Simulation summary

Experimentally, Cu2GeS3 (Cc) has a band gap of 1.59 eV (exciton photoluminescence). When monoclinic copper germanium sulphide is calculated with DFT-HSE06, the computed band gap is 1.20 eV.